- Fr2MoOCl5 (I4mm): PBEsol+U highest spin moment of any atom 0.960 Bohr magnetons
- RbCrS2 (rubidium chromium sulfide) (R3m), +2% biaxial strain in the (10-10) plane, other dimensions held: DFT-HSE06 highest spin moment of any atom 3.078 Bohr magnetons, strain energy E_s 7.344 meV per atom, mean in-plane stress σ_∥ (positive = tensile) 2.594 GPa
- Ba2CrNbSO5 (I4mm): PBEsol+SOC (remark: not the ground state) highest spin moment of any atom 2.706 Bohr magnetons, largest orbital moment magnitude on any atom 0.045 Bohr magnetons
- MnO (Cmc21), -3% biaxial strain in the (001) plane: LDA+U highest spin moment of any atom 4.429 Bohr magnetons, strain energy E_s 9.850 meV per atom, mean in-plane stress σ_∥ (positive = tensile) -4.077 GPa; vs experiment: unstrained MnO (Fm-3m): ordered moment 4.892 μB (for Mn, bulk)
- Ca2LaFeO6 (calcium lanthanum iron oxide) (Fm-3m): DFT-HSE06 (remark: not the ground state) highest spin moment of any atom 2.794 Bohr magnetons
- rhombohedral BiFeO3, -0.5% uniaxial strain along [0001]: PBEsol+SOC highest spin moment of any atom 3.641 Bohr magnetons, largest orbital moment magnitude on any atom 0.025 Bohr magnetons; vs experiment: BiFeO3 (R3c): ordered moment 3.9 μB (for Fe, give or take 0.2, including the spin that spreads onto neighbouring oxygen, at 5 K, by inelastic neutron scattering, on a single crystal)
- K2CoF2Br2 (C2/m): DFT-r2SCAN highest spin moment of any atom 2.558 Bohr magnetons
- V6WO12 (R-3), on the lattice of In6WO12: DFT-r2SCAN (remark: doubtful: two programs disagree under PBEsol) highest spin moment of any atom 1.720 Bohr magnetons
- Ti2S3 (titanium sulfide) (C2/m), on the lattice of Sc2S3: DFT-HSE06 highest spin moment of any atom 0.961 Bohr magnetons
- CoTaO3 (R-3): r2SCAN+rVV10 highest spin moment of any atom 2.016 Bohr magnetons
- TiWSi2O8 (Imm2): r2SCAN+rVV10 highest spin moment of any atom 0.590 Bohr magnetons
- CuGeF6 (P-1), -1% biaxial strain in the (001) plane: WC highest spin moment of any atom 0.721 Bohr magnetons
- Tl2NiBr5 (I4mm): DFT-PBEsol highest spin moment of any atom 0.643 Bohr magnetons
- MgFeF6 (magnesium iron fluoride) (R-3): DFT-PBEsol highest spin moment of any atom 3.164 Bohr magnetons
- TiWS2Te2 (P-6m2): DFT (LDA) highest spin moment of any atom 0.003 Bohr magnetons
- NbMoSeTe3 (P3m1): PBEsol+SOC (remark: doubtful: a missing or small moment may come from starting with too little spin, or none) highest spin moment of any atom 0.027 Bohr magnetons